Simulation summary

## Fe2VCl8 in C2/m
r2SCAN+U+rVV10 results
electron effective mass m_e* along the c direction: 9.8 m_e

## CsNaCoCl₄ in P2₁/m
r2SCAN+U+rVV10 results
energy above hull (E_hull): 50 meV atom⁻¹
mass density: 3.00 g cm⁻³

## FrCeZnSe₃ in Cmcm
r2SCAN+rVV10 results
electron occupation of the 5d subshell per cerium atom: 1.8
electron occupation of the 4f subshell per cerium atom: 1.3
normalized first moment of the occupied Ce 4f projected density of states about the VBM: -0.28 eV
electron occupation of the 3d subshell per zinc atom: 10
normalized first moment of the occupied Zn 3d projected density of states about the VBM: -7.67 eV
electron occupation of the 4p subshell per selenium atom: 4.9

## Ba2TaWO6 in Fm-3m
r2SCAN+U results
energy separation to the next valence band of the same spin: 0.46 eV

## monteponite (cadmium(II) oxide)
r2SCAN shifted to the HSE06 gap results
long-wavelength refractive index: 2.28
high-frequency dielectric constant ε_∞: 5.19
optical constant n at 589 nm: 2.50
photon energy hν at the 1 per micron onset of direct absorption: 2.27 eV
calculated absorption onset energy minus bandgap: 1.37 eV
photon energy hν at the 10 per micron onset of direct absorption: 2.83 eV
experimental value: refractive index = 2.49 (at 670.8 nm, 298 K), electronic permittivity = 5.4

## Zr2SiAsS2 in P-4m2
r2SCAN results
mean imaginary part of the interband dielectric function from 800 to 2500 nm: 13

## Y₄PtSe₃ in Cmmm
r2SCAN results
⟨q_Bader⟩(Y): 1.77 e
⟨q_Bader⟩(Pt): -2.44 e
⟨q_Bader⟩(Se): -1.55 e

## La₅Pt₂In in I4/mcm
r2SCAN results
minimum La–Pt interatomic distance: 3.06 Å
minimum La–In interatomic distance: 3.49 Å